Calculations on 2H-CuScO2 [P63/mmc] with HSE06 hybrid DFT yield a formation energy of -2.5 eV per atom.
Calculations on the (100) surface of Zr3GeO7 [C2/c] with r2SCAN meta-GGA yield a surface energy of 0.1 J/m².
Calculations on Li3CuGa4Si8O24 [P1] with r2SCAN meta-GGA yield a magnetic moment of 0.0 μB per atom.
With r2SCAN meta-GGA, we obtain for β-Ge3N4 [P63/m] a shear modulus of 88 GPa and a Young's modulus of 230 GPa. Experimentally, Ge3N4 (Fd-3m) has a shear modulus of 188 GPa (laser ultrasonics).
With HSE06, with the vacuum from r²SCAN+rVV10, we obtain for the 2H-LiNbS₂ (0001) surface (against: TiO2) an ionisation energy by HSE06 of 1.78 eV and an electron affinity by HSE06 of 0.63 eV.
Calculations on GdAlTi₁₅Ge₁₅O₄₈ [No. 146] with r²SCAN+U+rVV10 (remark: the magnetic order is undecided) yield a magnetic moment of 0.1 μB per atom.
With r²SCAN+rVV10, we obtain for CuHgAlTe₃ [No. 21] a volume of 29 Å³ per atom.
With r2SCAN meta-GGA, we obtain for the (001) surface of Ta3Ni11Te2 [I4/mmm] (no spin) a surface energy of 0.1 J/m².
With r2SCAN meta-GGA, we obtain for Y₅Ru₃ [No. 140] a density of 6.59 g/cm³, an energy above competing phases of 50 meV/atom, a cohesive energy of 5.22 eV/atom and a states at Fermi level of 0.80 per eV per atom.
Calculations on CsKYSc₈Zr₅N₁₆ [No. 10] with r2SCAN meta-GGA yield a shear modulus of 107 GPa and a Young's modulus of 266 GPa.
Calculations on Ba₃Sr₂Sn₄O₁₃ [No. 123] with r²SCAN+rVV10 yield a bulk modulus of 151 GPa.
With the study of doping limits (r²SCAN+rVV10, against HSE06's band edges), we obtain for Ga2TeSe [P63mc] a p-type doping limit above the valence-band top of -0.75 eV.
Calculations on Hg₂In₈SnSe₃S₁₃ [No. 160] with r²SCAN+rVV10 yield a volume of 24 Å³ per atom.
Calculations on Th₃Pd₂Ge₄ [No. 12] with r2SCAN meta-GGA yield a magnetic moment of 0.0 μB per atom.
With r²SCAN+rVV10, we obtain for Cu(N2)(AsF6) [P212121] a magnetic moment of 0.0 μB per atom.
Calculations on Ag in an interstitial position (Agᵢ) in anatase titanium(IV) oxide with r²SCAN, against HSE06's band edges yield a defect's deepest level, from the nearer band edge of 1.69 eV.
Calculations on ZnMoSi₂N₄Cl₂ [No. 7] with HSE06 hybrid DFT yield a volume of 17 Å³ per atom.
Calculations on Mg₂SnSe₃ [No. 15] with r2SCAN meta-GGA yield a magnetic moment of 0.0 μB per atom.
Calculations on Cu₄ScIn₃Si₄S₁₆ [No. 81] with r2SCAN meta-GGA yield a calculated band gap of 1.9 eV.
With r2SCAN meta-GGA, we obtain for BeGaAsTe [R3m] a bulk modulus of 65 GPa.
Calculations on LiLu2AgTe4 [P-4] with r²SCAN+rVV10 yield a density of 7.16 g/cm³, an energy above competing phases of 34 meV/atom and a cohesive energy of 4.19 eV/atom.
With HSE06 hybrid DFT, we obtain for Rb7LiHf22Te48 [P1] a calculated least direct gap of 0.38 eV.
With r2SCAN meta-GGA, we obtain for KNb₂O₅ [No. 65] a shear modulus of 103 GPa and a Young's modulus of 264 GPa.
With r2SCAN meta-GGA, we obtain for LaPd₂ [No. 139] a volume of 21 Å³ per atom.